Computed values

[GGA-PBEsol] RhCo (P3m1): net magnetic moment = 0.85 μB/atom
[revPBE] CaF2 (Fm-3m): volume = 14.5 Å³/atom; vs experiment: volume = 13.59 Å³/atom (diffraction)